DFT results

cadmium metaborate (space group #87), -3.6% uniaxial strain along [001] | MACE-MPA-0 (machine-learned potential) | cell volume per atom: 10.5 Å3/atom
Ru-Ni-Cu compound Ru3Ni2Cu (space group #99), -2.25% biaxial strain in the (001) plane, other dimensions held | DFT (PBEsol) | average DOS within approximately ±0.2 eV of the Fermi level: 1.161 states/eV per atom | total energy per atom referenced to zero strain: 24.03 meV per atom | mean in-plane normal stress in the tension-positive convention: -14.76 GPa
Sr2HFBr2 (space group #115) | DFT (PBEsol) (remark: without LO-TO splitting) | highest phonon wavenumber at q = 0 (without LO–TO splitting): 862 cm-1
scandium indium nitride Sc3In2N5 (space group #71) | r2SCAN meta-GGA | a-axis lattice constant: 3.231 Å | lattice constant b: 4.581 Å | c lattice constant: 16.08 Å | density ρ: 6.066 g/cm³ | average nearest-neighbor distance ⟨dNN⟩: 2.253 Å | shortest Sc nearest-neighbour distance: 2.211 Å
Mg-Ga-Al compound Mg6GaAl (space group #123) | DFT (PBEsol) (remark: without LO-TO splitting) | highest phonon wavenumber at q = 0 (without LO–TO splitting): 271 cm-1
hafnium zirconium palladium germanide Hf3ZrPd4Ge4 (space group #6), +1% biaxial strain in the (001) plane, other dimensions held | HSE06 hybrid DFT | computed band gap: 0.00 eV
Ru-Pd-Al-Sn compound Ru3Pd3Al5Sn (space group #35) | DFT-LDA | average DOS within approximately ±0.4 eV of the Fermi level: 0.266 states/eV per atom
InAlPAs (space group #25), +3% uniaxial strain along [001] | HSE06@PBE | computed band gap: 1.67 eV
Sc-Hf-Fe compound Sc2Hf3Fe (space group #194) | SOGGA | cell volume per atom: 20.1 Å3/atom
C3H6N2S (space group #14), at 2 GPa | rVV10 | cell volume per atom: 8.5 Å3/atom; vs lab value: C3H6N2S (P21/c) at ambient pressure: volume 9.55 Å³/atom (120 K, diffraction)
CHN5O3 (space group Cc), -2.4% uniaxial strain along [001] | HSE06+D3 | computed band gap: 4.83 eV
HfSeBr2 (space group #160) | HSE06 hybrid DFT | cell volume per atom: 32.4 Å3/atom
magnesium vanadium oxide MgVO2 (space group #12) | LDA+U | computed band gap: 2.14 eV
barium tantalum titanium oxide Ba3TaTi2O9 (space group #164) | SCAN (remark: doubtful: it includes the strain energy of another functional's geometry) | formation enthalpy: -3.44 eV/atom
Y5AgSe8 (space group I-4), +3.38% shear strain between [001] and [100] | r2SCAN meta-GGA | average nearest-neighbor distance ⟨dNN⟩: 2.844 Å | shortest Y nearest-neighbour distance: 2.840 Å | longest Y–X distance (X = first-shell neighbor): 3.305 Å
AlCoNi2C (space group P4/mmm) | DFT (PBEsol) | magnetic moment: 0.12 μ_B/atom
BaAl2HfO6 (space group R-3) | mBEEF | cell volume per atom: 14.2 Å3/atom
Ca-Ir-In compound CaIrIn (space group #62) | r2SCAN meta-GGA | compression modulus: 90 GPa
lanthanum palladium platinum silicide La4PdPt3Si4 (space group #1), P1 order | r2SCAN meta-GGA | average DOS within approximately ±0.4 eV of the Fermi level: 0.602 states/eV per atom | relative energy vs. C2 ordering: 0.299 meV per atom
Sc3Ga2Al2N7 (space group R3m), on the lattice of Sc3In2Al2N7 | DFT (PBEsol) | computed band gap: 0.73 eV
Mg2Zn3S4Te (space group #160) | DFT-LDA (remark: doubtful: the gap is so narrow that the bands may be inverted) | average electron effective mass: 0.16 m₀
ScGeNO2 (space group #24), on the lattice of ScHfNO2 | r2SCAN meta-GGA | average electron effective mass: 0.41 m₀
Zr3IrCo2 (space group P-3m1) | SevenNet-l3i5 (machine-learned potential) (remark: not the ground state) | elastic stiffness constant C11: 179.6 GPa | elastic stiffness constant C12: 180.0 GPa | elastic stiffness constant C13: 147.2 GPa | elastic stiffness constant C33: 219.3 GPa | elastic stiffness constant C44: 18.70 GPa
Fe-Pt compound FePt8 (space group #139) | SevenNet-l3i5 (machine-learned potential) | formation enthalpy: -0.08 eV/atom